Calculated properties

* monoclinic Hg2Ag3 (space group C2/m): BEEF-vdW ΔEf 0.13 eV atom⁻¹
* trigonal CsLaSe2O8 (space group P-3m1), in the CsLaS2O8 lattice: HSE06 calculated band gap Eg 6.33 eV
* triclinic Ru3As7P5 (space group P1), +3% [010] uniaxial strain: r2SCAN total energy per atom referenced to zero strain 9.202 meV atom⁻¹, σ_uniaxial (tensile > 0) 5.569 GPa
* Cs2Y2CaMgSe6 (space group Amm2): PBEsol cell volume per atom 31.9 A^3/atom
* triclinic Hg3Bi2I2 (space group P-1): HSE06+D3(BJ) ΔEf -0.25 eV atom⁻¹
* Hf2ZrTaN4 (space group P3m1): MACE-MPA-0 (machine-learned potential) shear modulus (VRH average) 152.4 GPa, Hill Young's modulus EH 387.6 GPa, single-crystal elastic constant C11 504.0 GPa, single-crystal elastic constant C12 171.9 GPa, single-crystal elastic constant C13 170.7 GPa, single-crystal elastic constant C33 507.6 GPa
* orthorhombic NbW2CN2 (space group Amm2): PBEsol vL (polycrystal) 7.160 km s⁻¹, polycrystalline transverse sound velocity 4.158 km s⁻¹, Debye characteristic temperature from elastic data 630.2 K
* orthorhombic ordered ZnS0.2Te0.8 (space group Imm2): SCAN+rVV10 (remark: doubtful: the cell isn't fully relaxed) ΔEf -0.53 eV atom⁻¹
* rutile-type ruthenium dioxide: r2SCAN+D3(BJ) cell volume per atom 10.3 A^3/atom; vs experimental value: volume = 10.46 Å³/atom (diffraction)
* Cr2SiMoC4 (space group P3m1): HSE06 total magnetic moment per atom 0.72 Bohr magnetons per atom
* monoclinic TlCl2Br (space group Cm), external pressure of 3 GPa: HSE06+D3 lattice parameter along the a axis 6.472 Å, cell length b 11.21 Å, c lattice constant 6.161 Å, ρ_calc 5.622 g/cm³, avg. NN distance rNN 2.598 Å, shortest bond length from Tl to its first coordination sphere 2.561 Å
* trigonal SrAg2Te2 (space group P-3m1): RPA@r2SCAN ΔEf -0.86 eV atom⁻¹
* Rb2SnBrI3 (space group Immm): r2SCAN (remark: without LO-TO splitting) highest Γ-point phonon frequency 97 1/cm
* tetragonal Fe2Co3Pt (space group P4mm): BLYP density of electronic states g(E) within roughly 0.2 eV on either side of the Fermi level 1.120 states/eV per atom, spin polarization near the Fermi level -73.85 %, highest spin moment of any atom 2.733 Bohr magnetons
* Ca3SbCl3 (space group Pm-3m): LDA calculated band gap Eg 1.64 eV
* cubic TiMnIrSn (space group F-43m): r2SCAN cell volume per atom 14.9 A^3/atom
* monoclinic Zn2SnSe2S2 (space group C2): PET-OMat-S (machine-learned potential) polycrystalline transverse sound velocity 2.149 km s⁻¹, Debye characteristic temperature from elastic data 242.4 K
* monoclinic Li2Tl2SSe3 (space group C2): HSEsol calculated band gap Eg 1.73 eV
* trigonal PbSi5C4Ge2 (space group P3m1): r2SCAN lowest optical phonon frequency at Γ (imaginary shown as negative) 47.20 1/cm
* tetragonal Nb2Ge3 (space group I4/mmm), in the W2Ge3 lattice: PBEsol density of electronic states g(E) within roughly 0.2 eV on either side of the Fermi level 0.496 states/eV per atom, polarization-averaged intraband plasma energy 4.189 eV, ħω_p,ab 3.605 eV, Drude ħω_p (c-axis component) 5.163 eV, ρ0λ averaged over transport directions 14.95 10⁻¹⁶ Ω m², ρ0λ within the basal plane 17.82 10⁻¹⁶ Ω m²
* triclinic copper metavanadate (space group P-1), +1% [001] uniaxial strain: PBEsol lowest optical phonon frequency at Γ (imaginary shown as negative) 97.96 1/cm
* orthorhombic Ca4N2Se (space group Cmcm): DD-r2SCANH calculated minimum direct band gap 2.349 eV
* rhombohedral molybdenum disulfide: rev-vdW-DF2 cell volume per atom 17.8 A^3/atom; vs experimental value: volume = 17.73 Å³/atom (diffraction)
* cubic Fe3PdP (space group Pm-3m): rVV10 density of electronic states g(E) within roughly 0.2 eV on either side of the Fermi level 1.226 states/eV per atom, spin polarization near the Fermi level -73.03 %, highest spin moment of any atom 2.385 Bohr magnetons